Computed values

A neutral Al-on-Co antisite defect (Al(Co)) in cobalt aluminum germanide (Co2AlGe) (Fm-3m) (32-atom cell) was studied in PBEsol+DMFT, where its largest local d moment surviving at long times in the paramagnet equals 0.338 μB and its largest equal-time local magnetic moment of any d shell equals 1.339 μB.
Within AM05, S substituting for O (next to 1 W) in wolframite-type MgWO4 (P2/c) (1 in 16) is found to have a theoretical largest gap near EF of 2.393 eV and a theoretical E_LUMO − E_HOMO of 2.393 eV. In the lab, undoped MgWO4 (P2/c) shows a band gap of 4.95 eV (77 K, excitation threshold of thermally stimulated luminescence).
Within vdW-DF2, the (11-20) surface of IrRhNi2Al4 (R-3m) (4.2 Å film) is found to have a mean density of states in a window of roughly ±0.2 eV centred on EF of 0.591 states/eV per atom.
Substitutional As on the S site (As(S)) in CuAu-type copper indium sulfide (1 in 16) was studied in N12, where its theoretical largest gap near EF equals 0.298 eV and its theoretical E_LUMO − E_HOMO equals 0.000 eV. In experiments on undoped CuInS2 (chalcopyrite, I-42d), the band gap is 1.53 eV.
Within r2SCAN, the (100) face of potassium sodium vanadium oxide (KNa2VO4) (I-42m) (14.3 Å film) is found to have an electron affinity of 2.60 eV.
Within PBEsol, a neutral Cu-on-Sc antisite defect (Cu(Sc)) (site 3 of 3) in intermetallic Sc5CuZn4 (P4/mmm) (40-atom cell) is found to have a mean density of states in a window of roughly ±0.4 eV centred on EF of 0.832 states/eV per atom.
Within SevenNet-0 (machine-learned potential), the (100) face of hafnium titanium phosphide (HfTi3P2) (I4mm) (3.6 Å film) is found to have a γ_surf of 1.78 J m⁻².
A neutral Ga monovacancy (V(Ga)) in intermetallic Mg6CuGa2 (P-62m) (27-atom cell, from the pure elements) was studied in r2SCAN (remark: doubtful), where its E_f equals 0.93 eV.
Ba2SrCaO4 (P4/mmm) was studied in PBEsol (remark: doubtful: two programs disagree under PBEsol), where its excess enthalpy over a mechanical mixture of Pm-3m Sr3CaO4 and Pm-3m Ba3CaO4 equals 27.88 meV per atom.
Within HSE06, the (001) surface of MgIn8 (I4/mmm) (9.8 Å film) (remark: doubtful) is found to have a mean density of states in a window of roughly ±0.2 eV centred on EF of 0.335 states/eV per atom.
Within r2SCAN, scheelite-type neodymium arsenate is found to have an average volume per atom of 12.6 Å³/atom.
intermetallic TiAl2Cu2 (R-3m) was studied in PBEsol, where its average volume per atom equals 13.9 Å³/atom.